Calculated properties

According to GGA-PBEsol, ScK3Cl6 (Fm-3m, no. 225) has a calculated VBM–CBM gap of 4.09 eV.

According to GGA-PBEsol, HfN (P63/mmc) (-1% biaxial strain in the (0001) plane) has a Fermi-level density of states of 0.280 states/eV per atom, a total energy per atom referenced to zero strain of 5.080 meV per atom and an average of the two in-plane principal stresses (tension taken as positive) of -6.613 GPa.

According to revPBE, hexagonal Na3Sb (P63/mmc) has a frequency of the lowest Γ-point optical mode (negative values denote imaginary frequencies) of 49.52 cm-1.

At the GGA-PBEsol level, zinc blende gallium nitride (F-43m, no. 216) (remark: without LO-TO splitting) shows a highest Γ-point phonon frequency of 534 cm-1. As measured, it has a highest zone-centre phonon of 552 cm⁻¹.

At the GGA-PBE level, NaSb (P4/mmm, no. 123) shows a mean carrier speed at the Fermi energy of 10.55 10⁵ m/s.

According to LDA, ZrTiO4 (I-4m2) (+2% biaxial strain in the (001) plane) has an atomic volume of 12.7 Å³/atom.

According to optB86b-vdW, V2TiSi2C5 (R3m, no. 160) (fixed TiMo2Si2C5 cell) has a magnetic moment per atom of 0.02 μ_B/atom.

According to r²SCAN, zinc-blende GaBi (F-43m) (+1.6% uniaxial strain along [001], other dimensions held) has a ⟨d_NN⟩ of 2.766 Å, a shortest bond length from Bi to its first coordination sphere of 2.766 Å and a longest Bi bond length in the first coordination shell of 2.766 Å.

According to GGA-PBE, SnHfCa2O6 (Fm-3m, no. 225) has a calculated E_g^dir of 3.553 eV.

According to GGA-PBEsol, WTeO6 (P21) has an atomic volume of 13.1 Å³/atom.

According to LDA, gray antimony (Sb) has an atomic volume of 29.7 Å³/atom. In experiments on Sb (R-3m), the volume is 30.20 Å³/atom (diffraction).

According to GGA-PBEsol, Si3CO8 (C2, no. 5) (biaxially strained by +1.5% in the (001) plane, cell otherwise fixed) has a reciprocal of the direction-averaged inverse hole effective mass of 2.194 mₑ, a total energy per atom referenced to zero strain of 1.629 meV per atom and an average of the two in-plane principal stresses (tension taken as positive) of 1.454 GPa.